DFT results

Within DFT-HSE06, HfNb4 (C2/m) is found to have a density of states within about 0.2 eV of the Fermi level of 1.026 states/eV per atom. Within DFT-PBEsol, CdHgSTe (Pmm2) (+0.8% biaxial strain in the (001) plane) (remark: without LO-TO splitting) is found to have a highest zone-center phonon frequency of 258 cm⁻¹. pyrite-type silicon diphosphide was studied in rev-vdW-DF2, where its volume equals 15.9 Å³ per atom. Measurements on it find a volume of 15.28 Å³/atom (diffraction). CaPdP (P63/mmc) was studied in DFT-PBEsol, where its elastic constant C33 equals 96.03 GPa, its elastic constant C44 equals 32.65 GPa, its Drude plasma energy (mean over directions) equals 5.200 eV, its Drude plasma energy (in the basal plane) equals 6.229 eV, its Drude plasma energy (along c) equals 1.877 eV and its resistivity times mean free path, ρλ (mean over directions) equals 12.79 10⁻¹⁶ Ω m². Within optB86b-vdW, Hg6SeTe5 (P-4m2) (remark: doubtful: it includes the strain energy of another functional's geometry) is found to have a formation energy of -0.07 eV per atom. Within DFT-PBEsol, Cs2TeO4 (I4/mmm) (remark: doubtful: it relaxed to a cell whose proportions differ from the given one's by over 8%) is found to have a bulk modulus of 42 GPa. VTe2 (P-6m2) (+2% biaxial strain in the (0001) plane, other dimensions held) was studied in DFT (LDA), where its calculated band gap equals 0.00 eV. ordered SrSe0.8Te0.2 (I4/m) was studied in DFT-PBEsol, where its elastic constant C13 equals 13.63 GPa, its elastic constant C33 equals 100.6 GPa, its elastic constant C44 equals 19.62 GPa, its Poisson's ratio (Hill average) equals 0.237, its longitudinal speed of sound in a polycrystal equals 4.099 km/s and its transverse speed of sound in a polycrystal equals 2.405 km/s.